First-principles data

- O'3-NaNiO2 (#12): LDA lattice constant a 5.303 Å, lattice constant b 2.789 Å, lattice constant c 5.416 Å, cell angle β 111.05 degrees [lab value: a = 5.319, b = 2.845, c = 5.583 Å (Rietveld refinement of powder X-ray and neutron diffraction, on the paper's own axes)]
- 1T-ZrSe2: r²SCANh lattice constant a 3.811 Å, lattice constant c 6.422 Å [lab value: a = 3.79, c = 6.18 Å (CdI2 type)]
- baghdadite (Ca3ZrSi2O9): r²SCAN+rVV10 lattice constant a 7.353 Å, lattice constant b 10.141 Å, lattice constant c 10.393 Å, cell angle β 91.05 degrees
- monazite-type PbCrO4: optB86b-vdW lattice constant a 6.806 Å, lattice constant b 7.445 Å, lattice constant c 8.739 Å, cell angle β 127.29 degrees [lab value: b = 7.434 Å (290 K, time-of-flight neutron powder diffraction, on the paper's own axes)]